HSE06 predicts that a neutral V_Si center (next to 1 Si and 3 Sn) in ordered Sn0.375Si0.625 (space group P-43m, #215) (32-atom simulation cell) has a calculated gap between filled and empty levels of 0.000 eV.

PET-MAD-S 1.6 (machine-learned potential) gives S4 Sb1 Tl3 (space group I-43m, #217) a volume of 29.1 Å³ per atom. In the lab, S4 Sb1 Tl3 (P1) shows a volume of 27.74 Å³/atom (diffraction).

PBE gives a 2D form of ordered Si0.75Ge0.25C an ionization potential of 4.99 eV.

r2SCAN gives a neutral Fe vacancy in marcasite FeS2 (space group Pnnm) (24-atom cell, Fe-rich) a defect formation energy of 2.93 eV.

LDA predicts that C3 Nb1 Ta2 (space group C2/m, #12) has a density of states within about 0.4 eV of the Fermi level of 0.324 states/eV per atom.

r2SCAN predicts that a sheet of TiSn2Se6 (space group C2/m) (2 layers) has a density of states within about 0.2 eV of the Fermi level of 0.148 states/eV per atom.

LDA predicts that a β-Co(001) slab (film 5.2 angstroms in thickness) has a density of states within about 0.2 eV of the Fermi level of 1.643 states/eV per atom, a spin polarisation near the Fermi level of -78.78 % and a largest spin moment on one atom of 1.812 μB.

PBEsol gives anatase-type SnO2 a mean electronic relative permittivity of 4.190 and a long-wavelength refractive index (mean over directions) of 2.047. As measured, SnO2 (rutile, P42/mnm) has an electronic permittivity of 4 (directional average) and a refractive index of 2 (approximate).